When ZrCl3 [P63/mcm, No. 193] (+1.6% (0001) biaxial strain) is calculated with r2SCAN+D3(BJ), the mean atomic volume is 27.0 Å³/atom. As measured, unstrained ZrCl3 (C2/m) has a volume of 40.84 Å³/atom (diffraction).